CaCdAsCl (#187)
functional: SCAN
volume: 28.3 Å³/atom

SnHf3O8 (#156), biaxially strained by +0.5% in the (0001) plane
functional: CHGNet 0.3.0+D3(BJ) (machine-learned potential)
volume: 30.0 Å³/atom

In6GaSbAs6 (#160), at 0.5 gigapascals
functional: r²SCAN
volume: 28.3 Å³/atom

Hf3TiN4 (#221)
functional: GGA-PBEsol
volume: 11.0 Å³/atom

TiSiN2O (#4), biaxially strained by +4.5% in the (001) plane
functional: r²SCAN
volume: 14.7 Å³/atom

corundum V2O3 (#167), biaxially strained by +1.5% in the (0001) plane
functional: SevenNet-0 (machine-learned potential)
remark: doubtful: it relaxed to a cell whose proportions differ from the given one's by over 8%
volume: 10.8 Å³/atom
lab value: unstrained V2O3 (R-3c): volume 9.86 Å³/atom (diffraction)

Na (Im-3m)
functional: AM05
volume: 36.7 Å³/atom
lab value: volume 37.98 Å³/atom (78 K, diffraction)

PbSe (#63)
functional: LDA
volume: 26.8 Å³/atom
lab value: PbSe (Fm-3m): volume 28.71 Å³/atom (diffraction)

Fe2CoNi2 (I4mm), -2.4% uniaxial strain along [001]
functional: MEAM (force field)
volume: 11.3 Å³/atom

HfWTi3C5 (R3m)
functional: PET-OMAD-S (machine-learned potential)
volume: 10.4 Å³/atom

Fe2CoPd5 (#123), biaxially strained by -1.5% in the (100) plane
functional: EAM (force field)
volume: 13.5 Å³/atom

Al2ScN3 (#156)
functional: CHGNet 0.3.0 (machine-learned potential)
volume: 11.9 Å³/atom

Hf3Mo2WC3N3 (P31m), -2% biaxial strain in the (0001) plane
functional: MACE-MPA-0 (machine-learned potential)
volume: 11.0 Å³/atom

GeSi4C5 (I-4m2)
functional: PET-OMat-S+D3(BJ) (machine-learned potential)
volume: 10.6 Å³/atom

Zn2SnHfO6 (#146)
functional: GGA-PBEsol
volume: 11.4 Å³/atom

Mg2SnSiN4 (#5), biaxially strained by +1.2% in the (001) plane
functional: SevenNet-l3i5 (machine-learned potential)
volume: 12.7 Å³/atom

Al5InGa2Sb2As6 (Pm), +2% uniaxial strain along [010]
functional: PBE+rVV10L
volume: 25.8 Å³/atom

olivine LiMnPO4, uniaxial strain ε = +1.5% along [001]
functional: GGA-PBEsol
remark: not the ground state
volume: 10.7 Å³/atom
lab value: unstrained LiMnPO4 (Pnma): volume 10.81 Å³/atom (diffraction)

Ge2SiC (#160)
functional: GGA-PBE
volume: 16.3 Å³/atom

Pd3Ni3GeSi2 (#174)
functional: GGA-PBEsol
volume: 12.6 Å³/atom

NaBiTi2O6 (#99)
functional: MACE-MPA-0 (machine-learned potential)
remark: doubtful: it relaxed to a cell whose proportions differ from the given one's by over 8%
volume: 13.6 Å³/atom

Sr2ZnWO6 (Fm-3m), at 8 GPa
functional: PET-OMat-S (machine-learned potential)
volume: 12.5 Å³/atom
lab value: Sr2ZnWO6 (Fm-3m) at ambient pressure: volume 12.59 Å³/atom (diffraction)

CuCd4As3 (#187), at 6 gigapascals
functional: GGA-PBEsol
volume: 19.4 Å³/atom

CuZr (Pm-3m)
functional: GGA-PBE
volume: 17.5 Å³/atom

Rb2MnF6 (Fm-3m)
functional: AM05
volume: 17.8 Å³/atom
lab value: volume 16.64 Å³/atom (diffraction)

SiGe7 (#215), biaxially strained by -0.5% in the (001) plane
functional: SevenNet-l3i5 (machine-learned potential)
volume: 23.2 Å³/atom

TaNbC2 (#123)
functional: LDA
volume: 10.7 Å³/atom

BaPbHf2O6 (#123)
functional: GGA-PBEsol
volume: 14.1 Å³/atom

Sc2InN3 (#12)
functional: SevenNet-0 (machine-learned potential)
volume: 12.0 Å³/atom

Ba2ZrTiO6 (#123), at 8 gigapascals
functional: rigid-ion Morse (force field)
volume: 13.2 Å³/atom

YScN2 (#123), uniaxial strain ε = +1.6% along [110]
functional: rSCAN
volume: 13.2 Å³/atom

LaGeGa (#119)
functional: MACE-MPA-0 (machine-learned potential)
volume: 23.6 Å³/atom